Calculations on Na2Te (Fm-3m) (-2.4% biaxial strain in the (001) plane, other dimensions held) with GLLB-SC yield an average electron effective mass of 0.27 m_e.
With rev-vdW-DF2, we obtain for ZnAl2Se4 (I-4) an average electron effective mass of 0.18 m_e.
With PBE, we obtain for rhombohedral aluminum carbide (R-3m) (at 20 GPa) an average electron effective mass of 0.34 m_e.
With PBEsol, we obtain for Tl2NaRhF6 (Fm-3m) an average electron effective mass of 0.84 m_e.
With PBEsol, we obtain for cubic barium fluoride (Fm-3m) (+3% uniaxial strain along [110]) an average electron effective mass of 0.48 m_e.
With LDA, we obtain for wurtzite CdSe (P63mc) (at 4 GPa) an average electron effective mass of 0.06 m_e. Experimentally, CdSe (P63mc) at ambient pressure has an electron mass of 0.13 m_e (mean value).
With PBEsol, we obtain for ScAlN2 (P4/mmm) (-0.5% uniaxial strain along [110]) an average electron effective mass of 0.20 m_e.
Calculations on copper gallium sulfide (R-3m) with PBEsol yield an average electron effective mass of 0.30 m_e. In experiments on CuGaS2 (I-42d), the electron mass is 0.13 m_e (phase-shift-difference).
With AM05, we obtain for zinc-blende GaP (F-43m) (+0.8% biaxial strain in the (001) plane) an average electron effective mass of 0.32 m_e. Measurements on unstrained GaP (zincblende, F-43m) find an electron mass of 0.35 m_e.
Calculations on ScInN2 (P-4m2) (+0.5% biaxial strain in the (001) plane) with PBEsol yield an average electron effective mass of 0.27 m_e.
Calculations on cubic lithium antimonide (+5.4% shear strain between [001] and [110]) with PBEsol+D3(BJ) (remark: doubtful: differences from other cells or methods may come from unequal k-meshes, smearings or other settings) yield an average electron effective mass of 0.37 m_e.
With r2SCAN, we obtain for antifluorite rubidium selenide (Fm-3m) (+2.4% biaxial strain in the (001) plane, other dimensions held) an average electron effective mass of 0.33 m_e.
Calculations on half-Heusler HfPtGe (F-43m) with GLLB-SC yield an average electron effective mass of 0.85 m_e.
With PBEsol, we obtain for Mg2TiSiO6 (R3) (remark: doubtful) an average electron effective mass of 2.10 m_e.
Calculations on hexagonal lanthanum oxide (-3.6% uniaxial strain along [0001]) with LDA yield an average electron effective mass of 1.19 m_e.
With GLLB-SC, we obtain for diamond (carbon) an average electron effective mass of 0.39 m_e. As measured, it has an electron mass of 0.386 m_e (diamond, single crystal, conductivity, time-resolved cyclotron resonance).
Calculations on rock-salt CaS (Fm-3m) (+1.2% uniaxial strain along [001]) with PBE (remark: doubtful) yield an average electron effective mass of 0.42 m_e.
Calculations on HfSiC2 (P3m1) (+1.6% biaxial strain in the (0001) plane) with PBEsol yield an average electron effective mass of 0.32 m_e.
With PBEsol+D3, we obtain for defect chalcopyrite cadmium gallium selenide (on the lattice of CdAl2Se4) an average electron effective mass of 0.13 m_e. In experiments on unstrained CdGa2Se4 (I-4), the electron mass is 0.14 m_e (single crystal, 13 K, analysis of measured exciton spectra).
With r2SCAN, we obtain for zinc-blende ZnS (F-43m) (-1% uniaxial strain along [110]) an average electron effective mass of 0.20 m_e. When unstrained ZnS (F-43m) is measured, the electron mass is 0.2 m_e (infrared cyclotron resonance in pulsed fields).
Calculations on potassium telluride (Fm-3m) (+2% biaxial strain in the (001) plane, other dimensions held) with r2SCAN yield an average electron effective mass of 0.32 m_e.
With PBEsol, we obtain for rock-salt CaSe (Fm-3m) (+1.5% uniaxial strain along [001]) (remark: doubtful) an average electron effective mass of 0.38 m_e.
With PBEsol, we obtain for 3C-silicon carbide (F-43m) (+1% biaxial strain in the (110) plane) an average electron effective mass of 0.29 m_e. Experimentally, unstrained SiC (zincblende, F-43m) has an electron mass of 0.31 m_e.
With PBEsol, we obtain for nitratine (sodium nitrate) an average electron effective mass of 2.47 m_e.